Computed values

According to DFT-r2SCAN, Ba2Sr6Hf2Sn2O14SeS (C2) has a cell volume per atom of 16.7 Å^3/atom.
At the DFT-r2SCAN level, Mg5O78OsTe36 (P3) shows a cell volume per atom of 14.4 Å^3/atom.
At the DFT-HSE06 level, Bi2O5 (C2/c) shows a cell volume per atom of 13.3 Å^3/atom.
At the DFT-r2SCAN level, Br2CuOY (P4/nmm) shows a cell volume per atom of 21.9 Å^3/atom.
According to DFT-r2SCAN, Co8Si3V12Zn (R-3m) has a cell volume per atom of 12.2 Å^3/atom.
According to r²SCAN+rVV10, AuInTe2 (P-4m2) has a cell volume per atom of 32.8 Å^3/atom.
According to DFT-r2SCAN, Sr2CoTaO6 (Cm) has a cell volume per atom of 12.4 Å^3/atom.
At the DFT-r2SCAN level, K4Mo14N21 (P-6) shows a cell volume per atom of 12.4 Å^3/atom.
At the DFT-r2SCAN level, calcium molybdenum oxide (I41/amd) shows a cell volume per atom of 14.9 Å^3/atom. Experimentally, CaMoO4 (I41/a) has a volume of 12.99 Å³/atom (298 K, diffraction).
According to DFT-r2SCAN, TcSb (P213) has a cell volume per atom of 18.1 Å^3/atom.
At the r²SCAN+U level, CuCo2O3(OH) (P21/m) (no spin) shows a cell volume per atom of 8.8 Å^3/atom.
According to r²SCAN+rVV10, beta-trilithium vanadate has a cell volume per atom of 10.3 Å^3/atom. Experimentally, it has a volume of 10.65 Å³/atom (diffraction).